Mg$_5$O$_4$(OH)$_2$ [R$\bar{3}$m] by hybrid DFT (HSE06) → computed band gap 6.26 eV
gamma-germanium telluride [Pnma] by hybrid DFT (HSE06) → computed band gap 0.58 eV; vs measured: GeTe (amorphous): optical gap 0.7 eV (298 K, Tauc extrapolation, optical absorption)
NaCu3Ru4O12 [Im-3] by DFT (r2SCAN) → computed band gap 0.00 eV
BaTa2O6 [P-31m] by DFT (r2SCAN) → computed band gap 4.86 eV; vs measured: BaTa2O6 (orthorhombic): band gap 4.1 eV
CaSnO$_3$ (calcium stannate) [Pnma] by r²SCAN+rVV10 → computed band gap 3.29 eV; vs measured: optical gap 4.44 eV (at an unstated temperature)
ordered In$_{1.5}$Al$_{0.5}$O$_3$ [R$\bar{3}$] by hybrid DFT (HSE06) → computed band gap 3.38 eV
Cs$_{10}$AsPS$_8$Cl$_4$ [Imm2] by HSEsol → computed band gap 3.32 eV
RbInTe2 [I4/mcm] by hybrid DFT (HSE06) → computed band gap 1.89 eV
MgPa$_3$O$_8$ [Pm$\bar{3}$m] by hybrid DFT (HSE06) → computed band gap 0.00 eV
Mg$_8$Ga$_{16}$OTe$_{15}$Se$_{16}$ [P1] by HSEsol → computed band gap 2.22 eV
ordered CdTe$_{0.25}$Se$_{0.25}$S$_{0.5}$ [I$\bar{4}$2m] by hybrid DFT (HSE06) → computed band gap 1.59 eV
Sr$_2$(O$_2$)F$_2$ [C2/m] by hybrid DFT (HSE06) → computed band gap 5.03 eV
MgCdSi2P4 [I-4] by hybrid DFT (HSE06) → computed band gap 2.11 eV
Ti2MnZnO6 [No. 146] by hybrid DFT (HSE06) → computed band gap 3.58 eV
CuHg$_2$BSe$_4$ [I$\bar{4}$] by hybrid DFT (HSE06) → computed band gap 0.72 eV
ordered Mg$_{0.875}$Cd$_{0.125}$Ga$_2$Te$_2$Se$_2$ [C2] by HSEsol → computed band gap 2.28 eV
MgHfO$_3$ (magnesium hafnate) [R3c] by hybrid DFT (HSE06) → computed band gap 6.93 eV
erlichmanite (osmium disulfide) by hybrid DFT (HSE06) → computed band gap 0.75 eV; vs measured: optical gap 2.0 eV (298 K)
Ba$_3$SnO$_5$ [I4/mcm] by hybrid DFT (HSE06) → computed band gap 2.90 eV
ordered Mg$_2$Sn$_{0.0625}$Si$_{0.9375}$ [Im$\bar{3}$m] by r²SCANh → computed band gap 0.71 eV
TlCu$_7$Sb$_8$F$_{48}$ [Fm$\bar{3}$m] by hybrid DFT (HSE06) → computed band gap 1.11 eV
ZnGaPS [Pmm2] by hybrid DFT (HSE06) → computed band gap 1.74 eV
CuIn$_2$PSe$_2$ [I$\bar{4}$m2] by r²SCANh → computed band gap 0.72 eV
CuGe$_2$P$_3$ [Cc] by hybrid DFT (HSE06) → computed band gap 0.66 eV; vs measured: CuGe2P3 (phase not stated): band gap 0.9 eV (298 K)